Q: What does HSE06 give for Zn4AlP [F-43m, no. 216]?
A: The net magnetic moment is 0.00 μB/atom.

Q: What does r2SCAN give for Li2ZrBr4Cl2 [Cc]?
A: The volume is 26.9 Å³/atom.

Q: What does r²SCAN+rVV10 give for Ga2AlTe3 [Cm, no. 8]?
A: The volume is 30.8 Å³/atom.

Q: What does r2SCAN give for LaPdSi [I41md, no. 109]?
A: The net magnetic moment is 0.00 μB/atom.

Q: What does HSE06 give for MgZnS2 [I-42d, no. 122]?
A: The computed least direct gap is 3.95 eV.

Task: estimate the r²SCAN+rVV10 result for KCoS2 [I-4m2, no. 119].
Answer: density 3.17 g/cm³, cohesive energy 3.79 eV/atom and states at Fermi level 0.654 per eV per atom

Task: estimate the r²SCAN+rVV10 result for KLaVO4 [P4/nmm, no. 129].
Answer: density 4.84 g/cm³, energy above competing phases 100 meV/atom and cohesive energy 6.02 eV/atom

Task: estimate the HSE06 result for Ca3BN3 [Cmcm, no. 63].
Answer: computed least direct gap 2.40 eV

Q: What does r2SCAN give for BaRe2Si2 [I4/mmm, no. 139]?
A: The density is 9.12 g/cm³, the energy above competing phases is 195 meV/atom and the states at Fermi level is 0.59 per eV per atom.

Q: What does r2SCAN give for MgNi8 [Cmmm, no. 65]?
A: The volume is 11.1 Å³/atom.

Q: What does HSE06 give for trigonal ZrMo2O8 [P-3m1, no. 164]?
A: The net magnetic moment is 0.00 μB/atom.

Task: estimate the HSE06+D3 result for Pt2IBr3 [Cc, no. 9].
Answer: computed band gap 2.14 eV

Q: What does HSE06 give for Tl2Sn(BO3)2 [R-3m, no. 166]?
A: The computed band gap is 4.50 eV.

Task: estimate the r²SCAN+rVV10 result for LiVO3 [Pnma, no. 62].
Answer: shear modulus 21 GPa and Young's modulus 58 GPa

Q: What does G0W0@HSE06 give for Cs3Au3As2 [R-3m, no. 166] (start: HSE06)?
A: The least direct gap by G0W0 from HSE06 is 2.37 eV and the excess of the least direct gap over the band gap by G0W0 from HSE06 is 0.00 eV.

Q: What does r²SCAN+U give for AgCrF3 [P-1, no. 2]?
A: The largest atomic moment is 3.08 μB, the magnetisation is 0.00 T and the lead of parallel spins over the best other order is -10.5 meV per magnetic atom.

Q: What does r2SCAN give for CeMgAl4C4 [P-3m1, no. 164]?
A: The volume is 12.3 Å³/atom.

Task: estimate the r²SCAN+U, with Eu²⁺ and U = 5 eV result for EuRuGa2 [Cmcm, no. 63].
Answer: position of the lowest empty 4f level by r2SCAN+U 8.9 eV and position of the highest filled 4f level by r2SCAN+U -1.2 eV

Task: estimate the PBE result for CaYbTe2 [Pnma, no. 62].
Answer: volume 32.3 Å³/atom

Q: What does r²SCAN+U give for NaMn2O4 [P2/m, no. 10] (remark: the magnetic order is undecided)?
A: The largest atomic moment is 3.37 μB, the magnetisation is 0.95 T and the lead of parallel spins over the best other order is 0.0 meV per magnetic atom.

As measured, PbSnO3 (Fd-3m) has a band gap of 2.8 eV (powder, UV-vis diffuse reflectance).
Q: What does HSE06 give for PbSnO3 [R3c, no. 161]?
A: The computed least direct gap is 3.61 eV.

Task: estimate the r2SCAN result for chalcopyrite CuGaSe2 [I-42d].
Answer: energy given off on taking up O2 4.48 eV per molecule and mass that the first step takes up as O2 4.1 %

Q: What does HSE06 give for Li3TcO5 [Cc, no. 9]?
A: The computed band gap is 3.08 eV.

Task: estimate the r2SCAN result for VWC2 [P63/mmc, no. 194].
Answer: density 10.78 g/cm³, cohesive energy 7.19 eV/atom and states at Fermi level 0.21 per eV per atom

Task: estimate the r2SCAN result for Ta3Mo2Ni2C3 [I4/mmm, no. 139].
Answer: formation energy -0.37 eV/atom

Task: estimate the G0W0@r²SCAN result for Ca3InGeI5 [P3m1, no. 156] (start: r²SCAN).
Answer: least direct gap by G0W0 from r2SCAN 1.56 eV and excess of the least direct gap over the band gap by G0W0 from r2SCAN 0.14 eV

Task: estimate the r2SCAN result for Ba4Fe4O11 [Amm2, no. 38].
Answer: largest atomic moment 3.61 μB, magnetisation 0.00 T and lead of parallel spins over the best other order -135 meV per magnetic atom

Q: What does r²SCAN+rVV10 give for RhTeCl [P3m1, no. 156]?
A: The formation energy is -0.70 eV/atom.

Task: estimate the HSEsol result for AgCuB2S4 [R3, no. 146].
Answer: volume 18.3 Å³/atom

Measurements on CsAgCl2 (Cmcm) find an optical gap of 4.38 eV (powder, indirect, microcrystals grown with NaCl additive (Na/Ag = 0.5), Tauc plot).
Task: estimate the r2SCAN result for CsAgCl2 [I4/mcm, no. 140].
Answer: computed band gap 2.68 eV

Task: estimate the PBE result for Rb2FeCl6 [I4/mmm, no. 139].
Answer: largest atomic moment 1.83 μB, magnetisation 0.09 T and lead of parallel spins over the best other order 3 meV per magnetic atom

Task: estimate the r²SCAN+U+rVV10 result for MnCr2O2F4 [P42/mnm, no. 136].
Answer: density 4.42 g/cm³